Calculated properties

Q: What does r²SCAN+U give for mullite-type Fe4Bi2O9?
A: The mean atomic volume is 13.7 Å^3/atom.
Measurements on it find a volume of 13.34 Å³/atom (diffraction).

Task: estimate the r2SCAN meta-GGA result for Al8Fe4Hf [I4/mmm].
Answer: heat of formation -0.36 eV/atom

Q: What does r²SCAN+U give for TcCrOF5 [Pc]?
A: The calculated bandgap energy is 1.08 eV.

Task: estimate the r²SCAN+rVV10 result for Cu5O4F [P21/m].
Answer: site magnetic moment (max.) 0.61 Bohr magnetons, saturation magnetic polarisation J_s 0.00 T, absolute spin polarisation at the Fermi level 0.00 % and energy change from FM to the most stable non-FM ordering -36 meV per magnetic atom